Computed values

| formula | space group | theory | calculated E_gap [eV] | measured |
|---|---|---|---|---|
| Mg₂ZnSeS₂ | Cmc2₁ | DFT-HSE06 | 3.78 | - |
| MoSeS | P-6m2 | DFT-HSE06 | 1.00 | MoSeS (P3m1): optical gap 1.68 eV (film, 1 layer, photoluminescence) |
| PdAuBe₂ | Fm3̄m | DFT-r2SCAN | 0.00 | - |
| HgGeTeO₆ | P312 | DFT-HSE06 | 2.38 | - |
| CaB₅O₇F₃ | Cmc2₁ | DFT-HSE06 | 8.78 | - |
| LuBiO₄ | C2/c | HSE06+D3 | 2.35 | - |
| Sb₃Te₂S₂ | C2/m | r2SCAN+rVV10 | 0.00 | - |
| Li₂SrB₁₄ | P4/mbm | DFT-HSE06 | 0.42 | - |
| Ca2LuTaO6 | Pc | DFT-HSE06 | 6.15 | - |
| LiZn2PSe | R3m | DD-RSH-CAM with spin-orbit coupling | 2.58 | - |
| Ra₃TeO₆ | P1̄ | DFT-HSE06 | 4.52 | - |
| Rb₈Zn₄Ge₄O₁₅(O₂) | P2₁ | DFT-r2SCAN | 3.19 | - |
| MgTiTeO₆ | P321 | DFT-HSE06 | 4.17 | - |
| LuW₂SiS₇ | P312 | HSE06+D3 | 1.30 | - |
| ZrCl4 | P21212 | DFT-HSE06 | 4.49 | - |
| Hf7SnO16 | P1 | DFT-HSE06 | 4.99 | - |
| BaY₂Te₄ | I4̄2d | DFT-HSE06 | 1.78 | - |
| monoclinic lanthanum tantalate | P2₁/c | evGW0 | 5.84 | - |
| Rb4Y2CdHfO8 | C2/m | DFT-HSE06 | 4.44 | - |
| GdCuGe24Si32P5H | P1 | DFT-r2SCAN | 0.33 | - |
| TlScO2(OH)2 | Pm | r2SCAN+rVV10 | 2.10 | - |
| K8Ba7Nb8PoS32 | P1 | DFT-r2SCAN | 1.88 | - |
| Cd2TeS | P3m1 | DFT-HSE06 | 0.89 | - |
| Cs4Ni2Te5S | Pm | DFT-HSE06 | 1.48 | - |
| La₃Bi₅Sc₇IrO₂₄ | P1 | DFT-HSE06 | 3.27 | - |
| B3S4Br | P3121 | DFT-HSE06 | 3.96 | - |
| CdIn₄As₄S | R3m | DFT-HSE06 | 0.48 | - |
| GaSiAsSe | P6̄m2 | HSE06+D3 | 1.02 | - |
| LaNb₃O₉ | C2/m | DFT-r2SCAN | 2.32 | LaNb3O9 (perovskite): band gap 3.22 eV |
| ordered Cs₁.₅K₁.₅Ba₂TaO₆ | F222 | DFT-HSE06 | 4.26 | - |
| Ba₃Ag₂O₅ | Pbca | DFT-r2SCAN | 0.95 | - |
| BaSrInTaO₆ | I4̄ | DFT-HSE06 | 5.90 | - |